rVV10 predicts that nitrogen(IV) oxide (NO2) [P-1] (at 6 gigapascals) has a cell volume per atom of 10.4 Å³ per atom. As measured, NO2 (P21/c) at ambient pressure has a volume of 13.54 Å³/atom (228 K, diffraction).
r2SCAN meta-GGA gives K2H4CoS2O10 [P-1] a crystal density of 2.784 g/cm³, an average nearest-neighbor distance of 1.485 angstrom, a lattice constant a of 5.325 angstrom, a lattice parameter b of 6.479 angstrom, a unit-cell parameter c of 7.243 angstrom and an average nearest-neighbor distance at the 6-coordinate Co site of 2.093 angstrom.
MACE-MPA-0 (machine-learned potential) gives NpCuNO [P4/nmm] (remark: without LO-TO splitting) a highest optical phonon frequency at Γ of 527 1/cm.
r²SCAN+D3(BJ) predicts that diarsenic trisulfide (As2S3) [P21/m] has a hole effective mass mh* harmonically averaged over directions of 0.404 m0 and a median optical transition energy of 2.500 eV.
HSE06@PBE gives Li2CAs2 [I4/mmm] a calculated band gap of 1.16 eV.
BEEF-vdW predicts that IrPtRh4Ni2Al8 [Imm2] (-4.5% uniaxial strain along [001], other dimensions held) has a density of states within about 0.4 eV of the Fermi energy of 0.460 states/eV per atom.
HSE06@PBE gives LaYAl2O6 [Imm2] a calculated band gap of 6.00 eV.
r²SCAN+rVV10 predicts that Pb3SnS4 [Pmm2] has a calculated minimum direct energy gap of 0.255 eV.
mTASK gives Sc3SiSe2 [C2/m] (C2/m order) a density of states within about 0.4 eV of the Fermi energy of 0.314 states/eV per atom.
DFT (PBEsol) predicts that TaMnGaC [P-6m2] has a cell volume per atom of 12.4 Å³ per atom.
r²SCAN+D3(BJ) gives C18H12Br4 [P-1] (at 4 GPa) a minimum optical phonon frequency ω_min at the Γ point (imaginary modes negative) of 47.68 1/cm.
r2SCAN meta-GGA predicts that Bi2Sn3P6 [R3m] (in the Bi2Sn3As6 lattice) has a calculated band gap of 0.00 eV.